Computed values

- ordered Sc0.5In0.25Al0.25N (Pmmm), at 10 gigapascals: DFT-PBE calculated smallest direct gap 0.808 eV
- Ga3Al2P5 (R3m): r2SCAN+rVV10 calculated smallest direct gap 2.151 eV
- ordered MnPS1.5Se1.5 (R3), (0001) in-plane biaxial strain of +0.5%: hybrid DFT (HSE06) calculated smallest direct gap 2.615 eV, largest spin moment on one atom 4.468 μB; vs experimental value: unstrained MnPS1.5Se1.5 (alloy, layered rhombohedral, MnPSe3 type, R-3): ordered moment 4.37 μB (for Mn, 15 K, neutron magnetic PDF)
- GeSi2 (Cm): AM05 calculated smallest direct gap 0.459 eV
- ordered GaSe0.5S0.5 (Pmn21): DFT-PBE calculated smallest direct gap 1.561 eV
- BaSrZr2O6 (Amm2), +3% biaxial strain in the (100) plane, other dimensions held: optB88-vdW calculated smallest direct gap 3.696 eV
- ordered Mg0.8Zn0.2O (R-3m): vdW-DF-cx calculated smallest direct gap 3.339 eV
- ordered Hg0.5Zn0.5S0.5Se0.5 (P3m1): hybrid DFT (HSE06) calculated smallest direct gap 0.820 eV
- zinc-blende GaN (F-43m), uniaxial strain ε = +2.4% along [001]: hybrid DFT (HSE06) calculated smallest direct gap 2.676 eV; vs experimental value: unstrained GaN (zincblende, F-43m): band gap 3.3 eV (0 K)
- AlB3N4 (Imm2), at 4 gigapascals: HSE06@PBE calculated smallest direct gap 4.274 eV
- B6Sb (R-3m): DFT-PBE calculated smallest direct gap 2.335 eV
- Sc8O8STe3 (P4/mmm): DFT-PBEsol (remark: doubtful: the gap is so narrow that the bands may be crossed or inverted) calculated smallest direct gap 1.090 eV
- Sc3AlN4 (R-3m): PBE0 calculated smallest direct gap 3.374 eV
- ordered AlAs0.5Sb0.5 (R3m): LAK calculated smallest direct gap 1.087 eV
- Pb3Hf2TiO9 (Pm): PW91 calculated smallest direct gap 2.729 eV
- SnO2 (P3221): GW (G0W0@PBE) calculated smallest direct gap 2.787 eV; vs experimental value: SnO2 (rutile, P42/mnm): band gap 3.8 eV (powder, UV-vis-NIR diffuse reflectance)